At the HSE06+BSE level, CsNCO (space group R3m) shows a binding energy of the lowest Q = 0 exciton of 2.193 eV, a lowest dipole-allowed exciton energy of 3.583 eV and a 589 nm refractive index with excitonic contributions included of 1.569.
At the PET-OMat-S (machine-learned potential) level, Cu4Al3GaGe4 (space group I4mm) shows an elastic stiffness coefficient c11 of 74.96 GPa, an elastic stiffness coefficient c12 of 78.89 GPa, an elastic stiffness coefficient c13 of 68.15 GPa, an elastic stiffness coefficient c33 of 148.4 GPa and an elastic stiffness coefficient c44 of 6.74 GPa.
According to LDA, TaMo3Au2 (space group Amm2) has a DOS within ~0.2 eV of E_F of 0.750 states/eV per atom.
According to r²SCAN+D3(BJ)-ATM, Hf2SnS4Se2 (space group P-3m1) (+1.8% shear strain between [0001] and [1-100]) has a computed E_g^dir of 1.303 eV.
According to MS0, IrCuAl2 (space group Cmme) has an atomic volume of 13.2 A^3/atom.
According to mBEEF, rutile-type iridium dioxide (-3.6% biaxial strain in the (110) plane, other dimensions held) has a DOS within ~0.2 eV of E_F of 0.432 states/eV per atom.
According to HISS, SnGe5N8 (space group F-43m) (+0.8% biaxial strain in the (001) plane) has a computed band gap E_g of 3.76 eV.
According to PET-OMat-S (machine-learned potential), Ba3Fe2S6 (space group I4/mmm) (remark: not the ground state) has a B_0 of 42 GPa.
According to HSE06, TiMo2SiC4 (space group P3m1) has a lowest optical phonon frequency at Γ (imaginary shown as negative) of 120.1 cm⁻¹.
At the r2SCAN level, Sr2Ca4TeSe5 (space group C2) (+2.25% shear strain between [100] and [010]) shows a computed E_g^dir of 2.907 eV.
According to PBEsol+D3(BJ), CaAgI2Br (space group C2) has a m_e* of 0.28 m_e.
At the HSE06 level, PtAgZn2 (space group Fm-3m) (remark: without LO-TO splitting) shows a highest optical phonon frequency at Γ of 167 cm⁻¹.
According to HSE06, HfV2C2 (space group R-3m) has a DOS within ~0.2 eV of E_F of 0.243 states/eV per atom.
According to PBEsol, fluorite calcium difluoride has an atomic volume of 13.3 A^3/atom. Experimentally, CaF2 (Fm-3m) has a volume of 13.58 Å³/atom (diffraction).
According to HSE06, Ge5Sb3 (space group Pm-3m) has an atomic volume of 22.9 A^3/atom.
At the SevenNet-l3i5 (machine-learned potential) level, ZrAgIn (space group P63/mmc) shows an atomic volume of 20.7 A^3/atom.
According to PBEsol, HfCu6Ga (space group P4/mmm) has a lowest optical phonon frequency at Γ (imaginary shown as negative) of 84.83 cm⁻¹.
According to WC+SOC, In2Te (space group P-3m1) has a DOS within ~0.2 eV of E_F of 0.330 states/eV per atom and an average band velocity magnitude at E_F of 7.820 10⁵ m/s.
At the HSE06 level, PbAg2SiSTe3 (space group Cm) shows a theoretical density of 5.985 g/cm3, an average distance from each atom to its closest neighbor of 2.480 angstrom, a cell length a of 9.428 angstrom, a b-axis length of 10.10 angstrom, a c-axis lattice parameter of 6.888 angstrom and a β (conventional cell) of 132.9 °.
At the PBEsol level, In3AsS3 (space group Cm) shows a B_0 of 26 GPa.
According to HSE06, Ta2W2Nb (space group C2/m) has an atomic volume of 17.0 A^3/atom.
At the GAM level, Ag2TlInI4 (space group P2/m) shows a relative permittivity ε_r (electronic contribution, averaged over directions) of 6.633 and an orientationally averaged refractive index in the long-wavelength limit of 2.575.
At the HSE06 level, Ca2P2O7 (space group C2/m) shows a computed band gap E_g of 7.19 eV. Experimentally, Ca2P2O7 (phase not stated) has an optical gap of 8.3 eV.
According to SevenNet-0 (machine-learned potential), Na5Ga2 (space group R-3m) has a B_0 of 15 GPa.